First-principles data

C₉Si (R3m) by PBEsol (remark: without LO-TO splitting) => top optical phonon 1281 cm-1
YFrSe₂ (R3̄m) by PBEsol => calculated smallest direct gap 2.071 eV
GaCo₄Y (F4̄3m) by HSE06 => net moment 1.20 μB/atom; vs lab value: GaCo4Y (alloy, P6/mmm): saturation moment per atom 0.7167 μB (4 K, magnetisation to 9 T)
Pt₃Rh (Pm3̄m) by SevenNet-l3i5 (machine-learned potential) => volume 15.4 Å³/atom